First-principles data

Compound	Symmetry	Theory	Result	measured
Ba3Bi2O9Y	P-3m1	r²SCAN	G 71.4 GPa; elastic modulus (E) 180 GPa; Poisson's ratio 0.26; density 7.25 g/cm³; bulk modulus −V(∂P/∂V) 124 GPa; A_U 0.19	-
Ga7Ni2Sc3	Cmmm	r²SCAN	⟨q_Bader⟩(Sc) 1.54 e; ⟨q_Bader⟩(Ni) -0.88 e; ⟨q_Bader⟩(Ga) -0.41 e	-
C16H10AgF6N4O2Sb	P-1	HSE06	theoretical band gap 3.9 eV	-
NaLiSi2O5·2H2O	C2/c	r²SCAN	modulus of the lithium nuclear quadrupole coupling e²Qq/h 0.033 MHz; highest nuclear quadrupole resonance frequency of lithium 0.017 MHz; electric field gradient V_zz at Si -3.27 ×10²¹ V/m²; EFG asymmetry parameter η at the Si site 0.13	-
antifluorite Rb2O	Fm-3m	r²SCAN + spin-orbit coupling	spin splitting of the valence band 0.00 meV; valence-band spin-splitting constant 0.00 eV Å; CB spin splitting 0.00 meV; SOC-induced spin-splitting parameter α (conduction band) 0.00 eV Å	-
Cr6ScSi6	P6/mmm	r²SCAN	electron occupation of the 3d subshell per scandium atom 2.0; occupied Sc 3d band center relative to the Fermi level -2.58 eV; electron occupation of the 3d subshell per chromium atom 5.3; occupied Cr 3d band center relative to the Fermi level -2.36 eV; electron occupation of the 3p subshell per silicon atom 2.8; occupied Si 3p band center relative to the Fermi level -4.01 eV	-
Ir6TaW	P4/mmm	r²SCAN	reflectance at 450 nm 64 %; reflectance at 550 nm 62 %; reflectance at 633 nm 59 %; reflectance at 650 nm 59 %	-
Au10BaIn2	Fmmm	r²SCAN	bare plasma frequency ω_pl 4.43 eV; root mean square (RMS) electron velocity on the Fermi surface 7.98 ×10⁵ m/s; ρ_0λ product 21.0 ×10⁻¹⁶ Ω m²; minimum plasma energy ħω_p 3.74 eV; maximum plasma frequency 4.84 eV; resistivity × MFP along the best axis 17.4 ×10⁻¹⁶ Ω m²	-
AcAsS3	Pna21	r²SCAN+rVV10	electron occupation of the 3p subshell per sulfur atom 4.6; occupied S 3p band centre relative to the VBM -2.92 eV	-
FeO6V2	P-1	r²SCAN+U	electron occupation of the 3d subshell per iron atom 6.1; occupied Fe 3d band centre relative to the VBM -3.74 eV; electron occupation of the 3d subshell per vanadium atom 2.9; occupied V 3d band centre relative to the VBM -4.95 eV; electron occupation of the 2p subshell per oxygen atom 4.8; occupied O 2p band centre relative to the VBM -4.23 eV	-
Ca4S5Y	I4/mmm	r²SCAN	ΔH_f -2.4 eV/atom	-
PPt3Sr	P4/nmm	r²SCAN	electric field gradient V_zz at Sr 1.03 ×10²¹ V/m²; EFG asymmetry parameter η at the Sr site 0.00; modulus of the strontium nuclear quadrupole coupling e²Qq/h 7.62 MHz; highest nuclear quadrupole resonance frequency of strontium 1.27 MHz; electric field gradient V_zz at P -0.81 ×10²¹ V/m²; EFG asymmetry parameter η at the P site 0.00	-
RbPrCr2O8	P-3m1	r²SCAN	ΔH_f -2.3 eV/atom	-
AsCa2O12W2Y	I41/a	r²SCAN	volume 12 Å³/atom	volume 12.41 Å³/atom (293 K, diffraction)
SbCl3F2	I-4	HSE06	theoretical band gap 3.4 eV	-
Al2CrW	P4mm	r²SCAN	imaginary dielectric function ε_2 (interband only) at 0.5 eV 3.5; imaginary dielectric function ε_2 (interband only) at 0.75 eV 3.4; imaginary dielectric function ε_2 (interband only) at 1 eV 5.9; imaginary dielectric function ε_2 (interband only) at 1.25 eV 10; imaginary dielectric function ε_2 (interband only) at 1.5 eV 13; imaginary dielectric function ε_2 (interband only) at 2 eV 15	-
BaCa3	Pmmm	r²SCAN	theoretical band gap 0.0 eV	-
manganese(III) metaphosphate	P-1	r²SCAN+U	effective mass of electrons at an angle of 8° to the crystallographic c axis 5.1 m0; effective electron mass at 8° to the a* axis 37 m0	-
Mo5NbW4	P4/mmm	r²SCAN	density of states at the Fermi level with spin-orbit coupling 0.50 per eV per atom	-
Ag3CoY4	P4/mmm	r²SCAN	mean Y Bader volume 16.9 Å3; mean Co Bader volume 25.6 Å3; mean Ag Bader volume 29.7 Å3	-
Ir2RhSi2	P-3m1	r²SCAN	C_abs/V of a small sphere in water (400–700 nm) 16 μm²/μm³; C_abs/V of a small sphere in water (700–1350 nm) 7.7 μm²/μm³	-
ZrNi2Ga5	I4/mmm	r²SCAN	real dielectric function ε_1(633 nm) 1.8; imaginary part of the dielectric function at 633 nm 27	-
C13H16ClNOS	P-1	r²SCAN+rVV10	conduction-band effective mass at 7° to the b direction 6.2 m0; electron m* at 9° relative to the a–b plane normal 34 m0	-
Ni2PtSe4	P-1	r²SCAN	stiffness matrix element C44 42.7 GPa; stiffness matrix element C55 37.8 GPa; stiffness matrix element C66 46.6 GPa; stiffness matrix element C14 -18.5 GPa; stiffness matrix element C15 10.5 GPa; stiffness matrix element C16 3.3 GPa	-